Simulation summary

A 2D form of 2H-niobium disulfide (4-layer) was studied in r2SCAN+D3(BJ), where its mean NN distance equals 2.473 Å, its z_max − z_min of the atomic positions equals 21.45 Å and its avg. interlayer spacing equals 6.114 Å.
Within r2SCAN+D4, a sheet of InGaSe2 [Pm] (1 layer) is found to have an electron affinity of 4.03 eV.
the (0001) tellurium-I surface (9.9 Å thick) was studied in LDA, where its γ_surf equals 0.55 J m⁻².
Within MS2, monoclinic BaBiO3 [C2/m] is found to have a volume per atom of 16.6 Å3/atom. Measurements on BaBiO3 (C2/m) find a volume of 16.35 Å³/atom (diffraction).
C₃Ge [P-4m2, No. 115] was studied in MACE-MPA-0 (machine-learned potential) (remark: doubtful: the cell and its end members may not have kept one structure), where its mixing energy relative to C and Ge in the Fd-3m structure equals 708.3 meV atom⁻¹.
Within PBEsol, the (110) zinc-blende aluminum antimonide surface (8.7 Å thick) is found to have an electron affinity of 4.24 eV. Experimentally, the (110) surface of AlSb (F-43m) has an electron affinity of 3.6 eV (single crystal, (110) face, 300 K).
Within PET-OMat-S (machine-learned potential), Na2MnTa3O8 [R3m] is found to have a G_Hill of 33.18 GPa, a VRH-averaged elastic modulus E of 90.71 GPa, a C11 of 174.1 GPa, a C12 of 118.2 GPa, a C13 of 67.21 GPa and a C33 of 176.6 GPa.
Al₂AsP [Cm, No. 8] was studied in PBEsol0, where its calculated band-gap energy equals 2.69 eV.
Within MACE-MPA-0 (machine-learned potential), AsGa₃In₃P₅ [Cm, No. 8] is found to have a ΔEf of -0.28 eV per atom.
Within revPBE, the (100) FeB-type titanium monosilicide surface [Pnma, No. 62] (13.1 Å thick) is found to have a calculated band-gap energy of 0.00 eV. As measured, bulk TiSi (Pnma) has a band gap of 0 eV (metallic, no gap).
Within HSE06@PBE, a sheet of CaH2O2 [P-3m1] (2 layers) is found to have a calculated band-gap energy of 5.37 eV.
Within r2SCAN, a neutral vacancy on the Ge sublattice (V(Ge)) (next to 4 Ge) in GeSi₂ [P3m1, No. 156] (Ge-rich limit, 36-atom supercell) (remark: doubtful: it includes the strain energy of another functional's geometry) is found to have a ΔEf of 2.52 eV.